Calculated properties

Ca2PdPt2 [#71] / r²SCAN / formation enthalpy -0.91 eV atom⁻¹
RbRhAs [#129] / r2SCAN+rVV10 / formation enthalpy -0.58 eV atom⁻¹
AlN [#216] / r2SCAN+rVV10 / formation enthalpy -1.65 eV atom⁻¹; vs lab value: AlN (P63mc): formation enthalpy -311.1 kJ/mol, or -1.612 eV/atom (high-temperature oxide melt drop solution calorimetry)
K3NbO2Br4 [#38] / r2SCAN+rVV10 / formation enthalpy -2.08 eV atom⁻¹
Ca4Cu3In2P5 [#187] / HSE06 / formation enthalpy -0.87 eV atom⁻¹
Pt3Al5Si [Imm2] / PBEsol / formation enthalpy -0.83 eV atom⁻¹
SmOs3B2 [P6/mmm] / r²SCAN / formation enthalpy -0.34 eV atom⁻¹
LiYMg2Sn2 [#164] / r²SCAN / formation enthalpy -0.52 eV atom⁻¹
KB2PO6 [#33] / r2SCAN+rVV10 / formation enthalpy -2.51 eV atom⁻¹
CdTlSb [#194] / r2SCAN+rVV10 / formation enthalpy -0.04 eV atom⁻¹
Cs3BaF5 [#38] / r²SCAN / formation enthalpy -3.21 eV atom⁻¹
Rb2TlPo6 [#123] / r2SCAN+rVV10 / formation enthalpy -0.45 eV atom⁻¹